Simulation summary

[DFT-PBEsol] tetragonal NaLiAg2Se2 in #99: volume = 19.8 Å³ per atom
[PBE+U] orthorhombic NiZnCr3O8 in #36: volume = 10.8 Å³ per atom
[MACE-MPA-0 (machine-learned potential)] hexagonal Cu2TeSe in #187 (remark: doubtful: it relaxed to a cell whose proportions differ from the given one's by over 8%): volume = 19.2 Å³ per atom
[PET-OMAD-S (machine-learned potential)] cristobalite-type BPO4: volume = 10.7 Å³ per atom [observed: volume 10.38 Å³/atom (diffraction)]
[PET-OMat-S (machine-learned potential)] W3MoO12 in I4mm, at 6 GPa: volume = 13.9 Å³ per atom
[DFT-PBE] face-centered cubic Ru: volume = 13.7 Å³ per atom [observed: Ru (P63/mmc): volume 13.57 Å³/atom (diffraction)]
[DFT-PBE] hexagonal Ta2VN3 in #187: volume = 10.2 Å³ per atom
[optB88-vdW] hcp Lu: volume = 28.1 Å³ per atom [observed: volume 29.50 Å³/atom (diffraction)]